Simulation summary

trigonal MgBe₅S₂Te₄ (space group P3m1), uniaxially strained by -1.5% along [0001]; TPSSh; V/N: 21.2 Å^3/atom
NiCo2Si2 (space group P3m1); DFT-HSE06; V/N: 11.4 Å^3/atom
monoclinic Au₃Ag₂ (space group C2/m); DFT-HSE06; V/N: 17.6 Å^3/atom
tetragonal LaLuNb₂O₈ (space group I4̄); DFT-PBEsol; V/N: 12.7 Å^3/atom
tetragonal WNi₂Cu (space group P4/mmm); DFT (LDA); V/N: 11.6 Å^3/atom
L21 TiCu₂Al, uniaxially strained by +1.5% along [110]; DFT-HSE06; V/N: 13.6 Å^3/atom [measured: unstrained TiCu2Al (Fm-3m): volume = 13.66 Å³/atom (diffraction)]
orthorhombic PdPtSi₂ (space group Pmn2₁); DFT-PBEsol; V/N: 14.7 Å^3/atom
TaHfMo2P4 (space group Pmm2); DFT-PBEsol; V/N: 15.2 Å^3/atom